First-principles data

We ran PBEsol on TiHfSi$_4$ in No. 38 and found that its a is 3.599 Å, its b-axis length is 3.583 Å, its lattice constant c is 13.88 Å, its crystal density is 6.283 g/cm³, its ⟨d$_{NN}$⟩ is 2.521 Å and its shortest bond length from Si to its first coordination sphere is 2.401 Å.

When Cu2PbSnS5 in P3m1 is calculated with rev-vdW-DF2, the a is 3.712 Å, the lattice constant c is 14.64 Å, the crystal density is 5.827 g/cm³, the ⟨d$_{NN}$⟩ is 2.535 Å, the shortest bond length from Sn to its first coordination sphere is 2.586 Å and the longest Sn–X distance (X = first-shell neighbor) is 2.766 Å.

When ZnCdTe$_2$ in No. 156 (under biaxial strain of +0.8% in the (0001) plane) is calculated with PBEsol, the a is 4.444 Å, the lattice constant c is 14.54 Å, the crystal density is 5.782 g/cm³, the ⟨d$_{NN}$⟩ is 2.693 Å, the shortest bond length from Zn to its first coordination sphere is 2.630 Å and the longest Zn–X distance (X = first-shell neighbor) is 2.688 Å.

We ran PBE+D3(BJ) on Mo$_3$NbS$_4$Se$_4$ in No. 156 and found that its a is 3.242 Å, its lattice constant c is 24.71 Å, its crystal density is 6.091 g/cm³, its ⟨d$_{NN}$⟩ is 2.470 Å, its shortest bond length from Nb to its first coordination sphere is 2.560 Å and its longest Nb–X distance (X = first-shell neighbor) is 2.564 Å.

When high-temperature clinoenstatite (MgSiO$_3$) in No. 15 (-2% [010] uniaxial strain) is calculated with PBEsol, the a is 10.16 Å, the b-axis length is 8.554 Å, the lattice constant c is 5.348 Å, the crystal density is 3.108 g/cm³, the ⟨d$_{NN}$⟩ is 1.701 Å and the shortest bond length from Mg to its first coordination sphere is 1.992 Å. In experiments on unstrained MgSiO3 (orthopyroxene, Pbca), the density is 3.204 g/cm³.

When HfSnS4 in P-3m1 (+2.4% biaxial strain in the (0001) plane) is calculated with PBE+D3(BJ), the a is 3.724 Å, the lattice constant c is 11.43 Å, the crystal density is 5.147 g/cm³, the ⟨d$_{NN}$⟩ is 2.582 Å, the shortest bond length from Sn to its first coordination sphere is 2.598 Å and the longest Sn–X distance (X = first-shell neighbor) is 2.598 Å.

When In$_2$AlScN$_4$ in No. 10 (under biaxial strain of +1% in the (001) plane) is calculated with PBE, the a is 5.580 Å, the b-axis length is 3.234 Å, the lattice constant c is 5.513 Å, the crystal density is 6.340 g/cm³, the ⟨d$_{NN}$⟩ is 2.210 Å and the shortest bond length from In to its first coordination sphere is 2.296 Å.

We ran PBEsol on Fe3PtNi in P4mm and found that its a is 2.651 Å, its lattice constant c is 17.06 Å, its crystal density is 11.67 g/cm³ and its ⟨d$_{NN}$⟩ is 2.510 Å.

When SbGe$_2$BiSe$_5$ in No. 156 is calculated with rev-vdW-DF2, the a is 4.011 Å, the lattice constant c is 16.75 Å, the crystal density is 6.197 g/cm³ and the ⟨d$_{NN}$⟩ is 2.772 Å.

We ran PBE on Ti3Co20C6 in Fm-3m and found that its a is 10.37 Å.

We ran PBE+U on VCrCo$_2$O$_6$ in No. 5 and found that its a is 9.639 Å, its b-axis length is 5.109 Å, its lattice constant c is 8.746 Å and its ∠(a, c) of the conventional cell is 107.9 °.

We ran PBE on cubic ReK$_2$Br$_6$ (remark: not the ground state) and found that its a is 10.65 Å, its crystal density is 4.094 g/cm³ and its ⟨d$_{NN}$⟩ is 2.806 Å. In experiments on ReK2Br6 (Fm-3m), a = 10.445 Å (diffraction) and the density is 4.4 g/cm³ (J1_1 type, X-ray density).

When FeLi$_3$N$_2$ in No. 72 (-2.4% [010] uniaxial strain) is calculated with PBEsol, the a is 4.761 Å, the b-axis length is 9.173 Å, the lattice constant c is 4.622 Å, the crystal density is 3.445 g/cm³, the ⟨d$_{NN}$⟩ is 1.965 Å and the shortest bond length from N to its first coordination sphere is 1.882 Å. Measurements on FeLi3N2 (Ibam) find a = 4.872, b = 9.677, c = 4.792 Å (powder, X-ray diffraction, on the paper's own axes).

When Ru$_2$GdKS$_6$ in No. 123 is calculated with PBE, the a is 4.694 Å, the lattice constant c is 9.225 Å, the crystal density is 4.826 g/cm³ and the ⟨d$_{NN}$⟩ is 2.490 Å.

When NbTaN$_2$ in No. 5 (under biaxial strain of +1% in the (010) plane) is calculated with PBE, the a is 10.89 Å, the b-axis length is 5.201 Å, the lattice constant c is 5.894 Å, the crystal density is 10.71 g/cm³, the ⟨d$_{NN}$⟩ is 2.094 Å and the shortest bond length from Ta to its first coordination sphere is 2.041 Å.

When BiInS$_2$ in No. 156 (6 GPa) is calculated with PBEsol, the a is 3.576 Å, the lattice constant c is 8.505 Å, the crystal density is 6.839 g/cm³, the ⟨d$_{NN}$⟩ is 2.526 Å and the average of the 4 shortest interatomic distances from the In site is 2.467 Å.

We ran PBE+D3(BJ) on CdI2-type SnSe$_2$ (under biaxial strain of +1.5% in the (0001) plane) and found that its a is 3.899 Å, its lattice constant c is 5.896 Å, its crystal density is 5.918 g/cm³, its ⟨d$_{NN}$⟩ is 2.747 Å, its shortest bond length from Se to its first coordination sphere is 2.747 Å and its longest Se–X distance (X = first-shell neighbor) is 2.747 Å. Experimentally, unstrained SnSe2 (CdI2 type (C6), P-3m1) has a = 3.799 Å. Experimentally, unstrained SnSe2 (trigonal, P-3m1) has a density of 6.01 g/cm³.

When Cu$_4$KAs$_2$ in No. 166 (under biaxial strain of +3% in the (0001) plane) is calculated with PBE, the a is 4.265 Å, the lattice constant c is 25.80 Å, the crystal density is 5.433 g/cm³, the ⟨d$_{NN}$⟩ is 2.622 Å, the shortest bond length from Cu to its first coordination sphere is 2.468 Å and the longest Cu–X distance (X = first-shell neighbor) is 3.124 Å. As measured, unstrained Cu4KAs2 (CaCu4P2 type, R-3m) has a = 4.12, c = 25.956 Å.

When InSc$_4$N$_5$ in No. 166 (under biaxial strain of -1% in the (0001) plane) is calculated with LDA, the a is 3.141 Å, the lattice constant c is 38.72 Å, the crystal density is 5.491 g/cm³, the ⟨d$_{NN}$⟩ is 2.215 Å, the shortest bond length from N to its first coordination sphere is 2.195 Å and the longest N–X distance (X = first-shell neighbor) is 2.273 Å.

When GaMnCu$_2$Se$_4$ in No. 82 (-0.5% [001] uniaxial strain) is calculated with PBEsol, the a is 5.534 Å, the lattice constant c is 11.13 Å, the crystal density is 5.529 g/cm³, the ⟨d$_{NN}$⟩ is 2.388 Å, the shortest bond length from Ga to its first coordination sphere is 2.428 Å and the longest Ga–X distance (X = first-shell neighbor) is 2.428 Å.

We ran LDA on TaTiN$_2$ in No. 187 (8 GPa) and found that its a is 2.898 Å, its lattice constant c is 5.240 Å, its crystal density is 11.19 g/cm³, its ⟨d$_{NN}$⟩ is 2.117 Å, its shortest bond length from Ta to its first coordination sphere is 2.141 Å and its longest Ta–X distance (X = first-shell neighbor) is 2.141 Å.

When Nb3W3C5 in Cm is calculated with r2SCAN, the a is 5.402 Å, the b-axis length is 9.423 Å, the lattice constant c is 5.381 Å, the crystal density is 11.49 g/cm³, the ⟨d$_{NN}$⟩ is 2.113 Å and the ∠(a, c) of the conventional cell is 110.1 °.

When a sheet of SnSb2Te4 is calculated with r2SCAN, the a is 4.345 Å, the ⟨d$_{NN}$⟩ is 3.066 Å, the z$_{max}$ − z$_{min}$ of the atomic positions is 11.09 Å, the shortest bond length from Sb to its first coordination sphere is 3.004 Å and the longest Sb–X distance (X = first-shell neighbor) is 3.202 Å.

When Bi$_2$EuO$_4$Br in No. 123 (under biaxial strain of +1.2% in the (001) plane) is calculated with PBE, the a is 3.997 Å, the lattice constant c is 9.331 Å, the crystal density is 7.953 g/cm³, the ⟨d$_{NN}$⟩ is 2.456 Å, the shortest bond length from Bi to its first coordination sphere is 2.273 Å and the longest Bi–X distance (X = first-shell neighbor) is 2.273 Å. In the lab, unstrained Bi2EuO4Br (P4/mmm) shows a = 3.901, c = 9.179 Å (diffraction).

When CdI2-type CoBr$_2$ is calculated with rVV10, the a is 3.765 Å, the lattice constant c is 6.021 Å, the crystal density is 4.913 g/cm³ and the ⟨d$_{NN}$⟩ is 2.610 Å. Measurements on CoBr2 (P-3m1) find a = 3.69 Å and a density of 4.91 g/cm³ (hexagonal, 298 K).

When MoTaS$_4$ in No. 187 (under biaxial strain of +2.4% in the (0001) plane) is calculated with PBE+D3(BJ), the a is 3.306 Å, the lattice constant c is 11.92 Å, the crystal density is 5.963 g/cm³, the ⟨d$_{NN}$⟩ is 2.453 Å, the shortest bond length from Ta to its first coordination sphere is 2.469 Å and the longest Ta–X distance (X = first-shell neighbor) is 2.469 Å.

When SnGeSi$_2$O$_8$ in No. 10 (under biaxial strain of -1.2% in the (001) plane) is calculated with PBE, the a is 4.387 Å, the b-axis length is 2.857 Å, the lattice constant c is 9.043 Å, the crystal density is 5.501 g/cm³, the ⟨d$_{NN}$⟩ is 1.839 Å and the shortest bond length from Ge to its first coordination sphere is 1.893 Å.

When MnCoAsCl in P3m1 (at 4 GPa) is calculated with PBEsol, the a is 3.299 Å, the lattice constant c is 5.946 Å, the crystal density is 6.646 g/cm³ and the ⟨d$_{NN}$⟩ is 2.356 Å.

We ran PBEsol on Zn$_5$S$_3$Te$_2$ in No. 5 (+3% [010] uniaxial strain) and found that its a is 12.44 Å, its b-axis length is 5.804 Å, its lattice constant c is 8.801 Å, its crystal density is 5.001 g/cm³, its ⟨d$_{NN}$⟩ is 2.391 Å and its shortest bond length from S to its first coordination sphere is 2.335 Å.

We ran PBEsol on Re$_2$Hf in No. 194 (under biaxial strain of +0.75% in the (0001) plane) and found that its a is 5.263 Å, its lattice constant c is 8.500 Å, its crystal density is 17.95 g/cm³, its ⟨d$_{NN}$⟩ is 2.723 Å, its shortest bond length from Re to its first coordination sphere is 2.548 Å and its longest Re–X distance (X = first-shell neighbor) is 2.715 Å. When unstrained Re2Hf (C14, P63/mmc) is measured, a = 5.239, c = 8.584 Å.

When Cu$_7$InO$_4$ in No. 12 (under biaxial strain of +0.75% in the (001) plane) is calculated with PBEsol, the a is 6.330 Å, the b-axis length is 5.956 Å, the lattice constant c is 9.015 Å, the crystal density is 6.206 g/cm³, the ⟨d$_{NN}$⟩ is 1.877 Å and the shortest bond length from Cu to its first coordination sphere is 1.814 Å.

We ran LDA on NiTi$_3$Si$_4$ in No. 6 and found that its a is 4.905 Å, its b-axis length is 3.817 Å, its lattice constant c is 5.914 Å, its crystal density is 4.837 g/cm³, its ⟨d$_{NN}$⟩ is 2.407 Å and its ∠(a, c) of the conventional cell is 102.7 °.